Calculated properties

According to DFT (LDA), PtAl₄ (space group C2/m, no. 12) (at 10 GPa) has a volume of 14.0 Å³ per atom.
At the DFT (r2SCAN) level, ordered KCl₀.₅Br₀.₅ (space group R3̄m, no. 166) (+1% isotropic strain within the (0001) plane) shows a volume of 33.8 Å³ per atom.
According to vdW-DF-C09, B2 CsI has a volume of 43.1 Å³ per atom. In the lab, it shows a volume of 47.62 Å³/atom (diffraction).
At the Stillinger-Weber (force field) level, ordered HgS₀.₅Te₀.₅ (space group P4̄m2, no. 115) (-1% isotropic strain within the (001) plane) shows a volume of 28.9 Å³ per atom.
At the PET-OMat-S (machine-learned potential) level, paraelectric hexagonal YMnO₃ (-1% isotropic strain within the (101̄0) plane) shows a volume of 12.8 Å³ per atom. In the lab, unstrained YMnO3 (P63cm) shows a volume of 12.52 Å³/atom (200 K, diffraction).
According to SevenNet-l3i5+D3(BJ) (machine-learned potential), cubic perovskite KMgF3 (space group Pm-3m) (-1% biaxial strain in the (110) plane) has a volume of 12.8 Å³ per atom. When unstrained KMgF3 (Pm-3m) is measured, the volume is 12.67 Å³/atom (diffraction).
According to DFT (r2SCAN), Hf3ZrTi2N6 (space group P-1) (-0.8% biaxial strain in the (001) plane) has a volume of 10.9 Å³ per atom.
At the DFT (PBEsol) level, CdZnSn2O6 (space group R3) (-0.75% biaxial strain in the (10-10) plane) shows a volume of 12.1 Å³ per atom.
According to SevenNet-0 (machine-learned potential), MgFe2O4 (space group I41/amd) (+1.6% biaxial strain in the (100) plane) has a volume of 11.4 Å³ per atom. As measured, unstrained MgFe2O4 (P4122) has a volume of 9.98 Å³/atom (diffraction).
According to PET-OMat-S (machine-learned potential), PtNi₃CuAl₃ (space group P4mm, no. 99) has a volume of 12.4 Å³ per atom.
According to MACE-MPA-0 (machine-learned potential), Hg₃S₂Se (space group Imm2, no. 44) has a volume of 28.4 Å³ per atom.
At the PET-OMat-S (machine-learned potential) level, MnNiP (space group P-62m) shows a volume of 11.3 Å³ per atom.